We ran HSE06@PBE on InGaAl2N4 in P3m1 and found that its calculated minimum vertical band gap is 2.152 eV. We ran hybrid DFT (HSE06) on InScN2 in P3m1 and found that its calculated minimum vertical band gap is 2.511 eV. When a (100) film of CsNa2BO3 (about 9 Å thick, with Se for the outermost O) is calculated with PBE0@PBE, the calculated minimum vertical band gap is 3.661 eV. We ran PBE0@PBE on a nanosheet of MoSeTe in P-3m1 (3-layer slab) and found that its calculated minimum vertical band gap is 2.466 eV. In experiments on Ga0.25Al0.75N (alloy, P63mc), the band gap is 5.2 eV (film, doped, 295 K, photoluminescence). When an ordered Ga0.25Al0.75N(010) slab in Cm (7.8 Å thick) is calculated with HSE06@PBE, the calculated minimum vertical band gap is 3.739 eV. We ran DFT (r2SCAN) on the (11-20) surface of Si2CGe in P3m1 (6.9 Å film) and found that its calculated minimum vertical band gap is 0.349 eV. We ran HSEsol on the (11-20) surface of Mg2SSe in P3m1 (10.3 Å film) and found that its calculated minimum vertical band gap is 3.824 eV. When the (010) surface of AgTlTe in Pnma (7.3 Å film) is calculated with DFT-LDA, the calculated minimum vertical band gap is 0.677 eV. In the lab, GeI2 (P-3m1) shows a band gap of 2.59 eV (optical measurement). When 1T-germanium diiodide is calculated with PBE0@PBE, the calculated minimum vertical band gap is 3.290 eV. When ZrO2 (tetragonal, P42/nmc) is measured, the smallest direct gap is 5.87 eV (film, nanostructure, 5 nm layers in Al2O3 nanolaminate, Al2O3 absorption subtracted, optical transmission and reflection). When the (100) surface of ZrO2 in P42/nmc (14.3 Å film) is calculated with DFT (PBE) (remark: doubtful: the cells may differ in a second way, such as a distortion that only some of them made, so their differences needn't come from the stated change), the calculated minimum vertical band gap is 3.549 eV. When a zinc-blende Si0.5Ge0.5(110) slab in F-43m (H-terminated 9.9 Å slab) is calculated with DFT-LDA, the calculated minimum vertical band gap is 1.014 eV. When an InGaAlP3(010) slab in Imm2 (7.9 Å thick) is calculated with HSE06@PBE, the calculated minimum vertical band gap is 2.352 eV. When a Pb3SSeTe(11-20) slab in P3m1 (8.7 Å thick) is calculated with HSE06@PBE, the calculated minimum vertical band gap is 1.657 eV. We ran HSEsol on a sheet of Bi3SbSe2Te4 in Cm (1 layer) and found that its calculated minimum vertical band gap is 1.565 eV. We ran DFT (PBE) on ordered ZnSe0.4Te0.6 in R3m and found that its calculated minimum vertical band gap is 0.507 eV. Experimentally, bulk SnO2 (rutile, P42/mnm) has a band gap of 3.7 eV. When a (100)-oriented surface of cassiterite (tin dioxide) (9.7 Å thick) is calculated with HSE06@PBE, the calculated minimum vertical band gap is 2.984 eV. When an ordered AlP0.5As0.5(11-20) slab in R3m (9.9 Å thick) is calculated with DFT-LDA, the calculated minimum vertical band gap is 1.245 eV. When WMoSe2Te2 in Cm is calculated with rev-vdW-DF2, the calculated minimum vertical band gap is 0.969 eV. Experimentally, MgTe (F-43m) has a band gap of 3.5 eV (quoted in the Experimental column of Table 1). When NiAs-type magnesium telluride is calculated with HSEsol, the calculated minimum vertical band gap is 2.433 eV. In experiments on GaAlO3 (alloy, R-3c), the band gap is 6.45 eV (film, XPS energy-loss onset). We ran PBE0@PBE on monoclinic GaAlO3 and found that its calculated minimum vertical band gap is 6.095 eV. When In6Se5S in Cm is calculated with HSE06@PBE, the calculated minimum vertical band gap is 0.958 eV. We ran DFT (PBE) on a GeSi2N4(010) slab in P21/m (5.9 Å thick) and found that its calculated minimum vertical band gap is 1.656 eV. Experiment gives bulk MgSe (zinc blende, F-43m) a band gap of 4.05 eV (300 K). When the (110) surface of zinc-blende MgSe in F-43m (8.4 Å film) is calculated with HSE06@PBE, the calculated minimum vertical band gap is 3.737 eV. We ran hybrid DFT (HSE06) on BiSb3Se3Te3 in Cm and found that its calculated minimum vertical band gap is 0.361 eV.